Simulation summary

compound & symmetry & system & functional & remark & result & experiment \\
\hline
ZnMoN$_2$ & P6$_3$/mmc & - & GLLB-SC & - & calculated smallest direct gap 1.706 eV & - \\
Au$_4$AgIn & C2/m & - & DFT-LDA & - & density of states within about 0.2 eV of the Fermi level 0.318 states/eV per atom & - \\
Hf3ZrC & Pm-3m & - & DFT (PBEsol) & - & lowest optical phonon at the zone centre (negative if imaginary) 89.32 cm⁻¹ & - \\
ZnSiAs$_2$ & I$\bar{4}$2d & same cell size and shape as ZnSiP$_2$ & M06-SX & - & calculated smallest direct gap 1.501 eV & unstrained ZnSiAs2 (chalcopyrite, I-42d): smallest direct gap 2.13 eV (298 K) \\
Ga4AlN5 & I-4m2 & at 2 GPa & r2SCAN meta-GGA & - & mean lattice thermal conductivity at 300 K 124.3 W/(m K); lattice thermal conductivity across the c axis at 300 K 143.8 W/(m K); mean lattice thermal conductivity at 300 K with a single isotope of each element 141.3 W/(m K) & - \\
LaIr$_2$Zn$_2$ & I4/mmm & - & HISS+SOC & - & density of states within about 0.2 eV of the Fermi level 0.331 states/eV per atom & - \\
SiGeN$_2$O & P1 & ε$_{biax}$ = -0.75% in the (001) plane & HSE06 hybrid DFT & without LO-TO splitting & top optical phonon 980 cm⁻¹ & - \\
full-Heusler ScCo$_2$Sn & - & pressurized to 15 GPa & HISS & - & net moment 0.7 μB per atom & ScCo2Sn (Fm-3m) at ambient pressure: saturation moment per atom 0.255 μB (at 4.2 or 5 K) \\
Cd4ZnSe5 & I-4m2 & - & PET-OMat-S+D3(BJ) (machine-learned potential) & - & lowest optical phonon at the zone centre (negative if imaginary) 33.04 cm⁻¹ & - \\
Pt$_2$AlGe & Pmc2$_1$ & - & DFT (PBEsol) & - & bulk modulus 168 GPa & - \\
Ag2Zn3 & R-3m & - & HISS & - & calculated band gap 0.0 eV & - \\
CaAg$_2$Se$_2$ & P$\bar{3}$m1 & - & HSE06 hybrid DFT & - & calculated smallest direct gap 1.476 eV & - \\
Mo2S2SeTe & Cm & - & r²SCAN+rVV10 & - & hole mass (harmonic mean over directions) 0.883 m_e & - \\
HgIn$_4$As$_4$S & R3m & same cell size and shape as HgIn$_4$P$_4$S & DFT (PBEsol) & without LO-TO splitting & top optical phonon 335 cm⁻¹ & - \\
Hf$_3$Nb$_5$Ru$_4$ & I4/mmm & under uniaxial strain of +1% in the [001] direction & r2SCAN meta-GGA & - & volume 17 Å³ per atom & - \\
Hf$_3$TiCN$_3$ & Pm$\bar{3}$m & - & MACE-MPA-0 (machine-learned potential) & - & energy of formation -1.6 eV per atom & - \\
α-PbO2-type SnO$_2$ & Pbcn & ε$_{biax}$ = +2.4% in the (001) plane & DFT (PBEsol) & - & energy relative to the unstrained cell 12.25 meV/atom; mean in-plane stress, positive in tension 6.596 GPa & - \\
MgCdZn$_2$Te$_4$ & P$\bar{4}$2m & - & WC & - & volume 31 Å³ per atom & - \\
Ba$_2$CaF$_6$ & Immm & same cell size and shape as Ba$_2$PbF$_6$ & WC & - & calculated band gap 6.4 eV & - \\
Hf$_4$Ti$_4$BiAsSb$_2$ & Amm2 & - & HSE06 hybrid DFT & - & energy of formation -0.6 eV per atom & - \\
NaRhS$_2$ & P$\bar{3}$m1 & under uniaxial strain of +2% in the [11$\bar{2}$0] direction & DFT (PBEsol) & - & volume 18 Å³ per atom & - \\
NaCl-type GaN & - & - & HSE06 hybrid DFT & - & calculated band gap 1.9 eV & GaN (P63mc): band gap 3.45 eV (298 K, direct) \\
SnPt2S2Se4 & Cm & - & r²SCAN+D3(BJ) & - & volume 22 Å³ per atom & - \\
Al$_5$N$_2$As$_2$Sb & R3m & - & PET-OMAD-S (machine-learned potential) & without LO-TO splitting & top optical phonon 685 cm⁻¹ & - \\
MgCuF4 & P21/c & on the lattice of MgAgF4 & HSE06 hybrid DFT & - & calculated band gap 4.8 eV & - \\
IrNi2InB & P4/mmm & - & DFT (PBEsol) & - & density of states within about 0.2 eV of the Fermi level 0.520 states/eV per atom; shear modulus (Hill average) 60.03 GPa; Young's modulus (Hill average) 164.4 GPa; elastic constant C11 344.7 GPa; elastic constant C12 146.8 GPa; elastic constant C13 110.6 GPa & - \\
θ-Ni2Si & P63/mmc & - & DFT (PBEsol) & without LO-TO splitting & top optical phonon 407 cm⁻¹ & - \\
CdAs2 & I4122 & -3% biaxial strain in the (001) plane & PBE0 & - & calculated band gap 1.2 eV & unstrained CdAs2 (tetragonal, I4122): band gap 1.0 eV \\
Zr$_2$SSe$_2$Te & P3m1 & - & HSE06+D3(BJ) & - & bulk modulus 41 GPa & - \\
r-BN & - & under uniaxial strain of -1% in the [11$\bar{2}$0] direction & r²SCAN+rVV10 & doubtful: two programs disagree under rev-vdW-DF2 & lattice thermal conductivity along the c axis at 300 K 8.837 W/(m K) & unstrained BN (hexagonal (α-BN), P63/mmc): thermal conductivity 2.9 W/(m K) (along c) \\
paramontroseite VO$_2$ & - & ε$_{biax}$ = -2% in the (001) plane & HSE06 hybrid DFT & - & volume 11 Å³ per atom & unstrained VO2 (Pnma): volume 11.21 Å³/atom (diffraction) \\
2H β-GaSe & - & pressurized to 1 GPa & HSE06+D3(BJ) & - & calculated band gap 1.8 eV & GaSe (P63/mmc) at ambient pressure: band gap 2.0 eV \\